tetragonal Hf2SiP3 (P-4m2) was studied in PBEsol, where its volume equals 16.0 A^3/atom.
KTl2AlF6 (Fm-3m) was studied in r2SCAN, where its volume equals 16.2 A^3/atom.
Cs2AgBiBr6 (Fm-3m) (at 2 GPa) was studied in r2SCAN, where its volume equals 34.1 A^3/atom.
tetragonal Mo2IrRh (I4/mmm) was studied in LDA, where its volume equals 14.2 A^3/atom.
Within optPBE-vdW, ferroelectric LiTaO3 (R3c) (at 10 GPa) is found to have a volume of 10.1 A^3/atom. In the lab, LiTaO3 (R3c) at ambient pressure shows a volume of 10.56 Å³/atom (diffraction).
Within PBEsol, hexagonal Ta4Nb3 (P6/mmm) is found to have a volume of 18.0 A^3/atom.
Within PBEsol, CuAu-ordered GaAlAs2 ((100) in-plane biaxial strain of -2.25%) is found to have a volume of 22.3 A^3/atom.
Within r2SCAN, MoSi2-type Au2Al (I4/mmm) (ε_[110] = +0.8%, uniaxial) is found to have a volume of 16.4 A^3/atom.
Within HSE06, 27R-SiC (ε_[1-100] = -3%, uniaxial) is found to have a volume of 10.1 A^3/atom. Experimentally, unstrained SiC (27-layer polytype, R3m) has a volume of 10.34 Å³/atom (diffraction).
Within r2SCAN, trigonal NaRbTeSe (P3m1) is found to have a volume of 38.4 A^3/atom.
tetragonal TaRhNiAu (I-4m2) was studied in PBEsol, where its volume equals 14.4 A^3/atom.
tetragonal Nb4TiMo3 (P4/mmm) was studied in AM05, where its volume equals 16.4 A^3/atom.
rhombohedral NaLi2As (R3m) was studied in LDA, where its volume equals 19.6 A^3/atom.
monoclinic Li2In2S3Se (C2) was studied in r2SCAN+SOC, where its volume equals 23.6 A^3/atom.
Within PET-MAD-S 1.6 (machine-learned potential), monoclinic PbC2Si5 (Cm) (remark: doubtful: it relaxed to a cell whose proportions differ from the given one's by over 8%) is found to have a volume of 15.9 A^3/atom.
monoclinic CaSn2 (P21/m) was studied in r2SCAN+SOC, where its volume equals 27.8 A^3/atom.
rhombohedral InTe (R3m) was studied in PET-MAD-S 1.6+D3(BJ) (machine-learned potential), where its volume equals 35.2 A^3/atom. When InTe (Fm-3m) is measured, the volume is 29.22 Å³/atom (diffraction).
orthorhombic Zr8SeS3 (Imm2) was studied in HSEsol, where its volume equals 20.1 A^3/atom.
Within AM05, rhombohedral Ta4Re (R-3m) is found to have a volume of 16.8 A^3/atom.
monoclinic Si2TeS3 (C2) was studied in LDA, where its volume equals 23.7 A^3/atom.
Within PET-MAD-S 1.6 (machine-learned potential), wurtzite ZnS (ε_[11-20] = +1.2%, uniaxial) is found to have a volume of 19.7 A^3/atom. Experiment gives unstrained ZnS (P63mc) a volume of 19.81 Å³/atom (diffraction).
Within LAK, hexagonal ScV2B6 (P6/mmm) is found to have a volume of 8.6 A^3/atom.
Within MACE-MPA-0 (machine-learned potential), tetragonal Ba2TaSnO6 (P4/mmm) (ε_[110] = +0.75%, uniaxial) is found to have a volume of 15.1 A^3/atom.
Within r2SCAN+SOC, SrHgSn (P63mc) (+2% uniaxial strain along [0001]) is found to have a volume of 29.5 A^3/atom.